[DFT-PBEsol] PtSrSbAs (space group Amm2, #38): density of electronic states g(E) within roughly 0.4 eV on either side of the Fermi level = 0.361 states/eV per atom
[DFT-HSE06] HgZnSeTe (space group Pmn21), (100) surface, 8.5 Å film: theoretical energy gap = 1.90 eV
[vdW-DF3-opt1] (101)-oriented PtRu2Ti3 surface (space group P4/mmm, #123), 5.9 Å film (remark: doubtful: it includes the strain energy of another functional's geometry): E_surf = 2.69 J/m^2
[PBEsol+DMFT] MnTlCl3 (space group Pnma, #62): largest long-lived d-shell local moment in the paramagnetic state = 4.876 μ_B, largest instantaneous d-shell magnetic moment = 4.888 μ_B
[DFT-HSE06] cubic ZnO2, zinc-site magnesium, 25% Mg: theoretical widest band gap in the vicinity of the Fermi level = 4.802 eV, theoretical energy of the lowest unoccupied state relative to the highest occupied state = 4.802 eV; vs expt.: ZnO2 (Pa-3): band gap 4.5 eV (nanostructure, optical measurement)
[DFT (LDA)] Zn4Au3MgBa2 (space group P-4m2, #115), neutral native barium interstitial, 30-atom cell: density of electronic states g(E) within roughly 0.4 eV on either side of the Fermi level = 0.512 states/eV per atom
[DFT-HSE06] (010)-oriented alpha-WLa2O6 surface, 8.8 Å film: theoretical energy gap = 4.63 eV
[DFT-HSE06] CaRuFeP2 (space group I-4m2), As substituting for P, 1 in 10: substitution energy E_sub = 0.75 eV
[HSE06@PBE] Cd6Te5Se (space group Cm, #8): theoretical energy gap = 1.21 eV
[DFT-PBEsol] (001)-oriented Ga6Co5Mn surface (space group Immm, #71), 12.0 Å film: magnetization M = 0.24 μB per atom
[DFT-PBEsol] RbCl2F (space group Cm, #8): enthalpy of formation = -1.42 eV/atom
[r2SCAN+SOC] W3NbS7Te (space group P3m1, #156), neutral sulfur vacancy defect (site 1 of 7), 36-atom cell, from the pure elements (remark: doubtful: it includes the strain energy of another functional's geometry): formation energy = 3.52 eV
[DFT-HSE06] Mg3Y3Rh2Zn (space group P-62m), (10-10) surface, 19.2 Å film (remark: doubtful: it includes the strain energy of another functional's geometry): E_surf = 1.13 J/m^2
[PBEsol+DMFT] Cr4MgS8 (space group R-3m, #166), chromium-site titanium (site 2 of 2), 1 in 8: largest long-lived d-shell local moment in the paramagnetic state = 2.922 μ_B, largest instantaneous d-shell magnetic moment = 3.189 μ_B
[DFT-r2SCAN] Ga2Mn2Se5 (space group P-3m1, #164), nanosheet, 1 layer (remark: not the ground state; doubtful: it includes the strain energy of another functional's geometry): enthalpy of formation = -0.79 eV/atom
[DFT-PBEsol] AgS2 (space group Pa-3, #205), neutral sulfur vacancy defect, 24-atom cell: density of electronic states g(E) within roughly 0.4 eV on either side of the Fermi level = 0.468 states/eV per atom
[DFT (LDA)] ordered PdSe0.5S1.5 (space group Pc, #7) (remark: doubtful: it includes the strain energy of another functional's geometry): enthalpy of formation = -0.39 eV/atom
[vdW-DF2] ZrHf2Ba3O9 (space group P-3m1, #164), oxygen-site chlorine (next to 1 Hf and 1 Zr), 1 in 18 (remark: doubtful: it includes the strain energy of another functional's geometry): substitution energy E_sub = 4.38 eV
[HSE06+D3(BJ)] SeS2 (space group P1, #1), selenium-site indium (site 1 of 2), 1 in 12: theoretical widest band gap in the vicinity of the Fermi level = 0.890 eV, theoretical energy of the lowest unoccupied state relative to the highest occupied state = 0.634 eV, largest single-site spin moment (m_max) = 0.196 μ_B
[DFT-r2SCAN] Cs2KCr3Te6 (space group C2/m): bulk modulus B = 34 GPa
[DFT-HSE06] AgRbO2 (space group Cmcm, #63): unit-cell edge length a = 4.720 Å, unit-cell parameter b = 12.41 Å, unit-cell parameter c = 5.907 Å
[AM05] NiRh3Ca2 (space group R-3m, #166), nickel-site cobalt, 1 in 4: density of electronic states g(E) within roughly 0.4 eV on either side of the Fermi level = 1.037 states/eV per atom, spin polarization near the Fermi level = -9.68 %, cell spin magnetic moment = 1.268 μ_B, largest single-site spin moment (m_max) = 1.120 μ_B
[r2SCAN+D3(BJ)] Sn4TaS7Se3 (space group P3m1, #156): unit-cell edge length a = 3.648 Å, unit-cell parameter c = 30.16 Å
[AM05] CrTi2Zr2N5 (space group I4mm, #107) (remark: not the ground state): magnetization M = 0.26 μB per atom
[MS-B86bl] ordered AlAs0.5Sb0.5 (space group Pm, #6), aluminum-site cadmium (site 5 of 6), 8.33% Cd (remark: doubtful: the moment doesn't fit the electron count, so bands are partly filled on this k-mesh): theoretical widest band gap in the vicinity of the Fermi level = 0.409 eV, theoretical energy of the lowest unoccupied state relative to the highest occupied state = 0.000 eV
[PET-OMat-S (machine-learned potential)] AlAu2Zr3 (space group Fd-3m, #227): enthalpy of formation = -0.48 eV/atom
[DFT-r2SCAN] Ga3P2As (space group P3m1), Al substituting for Ga (site 2 of 6), 1 in 24: substitution energy E_sub = -0.43 eV
[DFT-r2SCAN] Zn2Hg2MgS5 (space group R3m, #160), neutral oxygen at an interstitial site, 30-atom cell, from the pure elements: formation energy = -0.53 eV
[HSEsol] La8As3PSe4 (space group R-3m), neutral P-on-As antisite, 32-atom cell: density of electronic states g(E) within roughly 0.4 eV on either side of the Fermi level = 0.343 states/eV per atom
[rVV10] HfSSe (space group Cm, #8), nanosheet, 1 layer: theoretical energy gap = 0.82 eV
[DFT-PBEsol] Fe3Mg2P (space group R-3m, #166) (remark: not the ground state): enthalpy of formation = -0.24 eV/atom
[DFT-HSE06] cubic quadruple perovskite Mn7CaO12, oxygen-site fluorine, 4.17% F (remark: not the ground state): cell spin magnetic moment = 55 μ_B, largest single-site spin moment (m_max) = 3.614 μ_B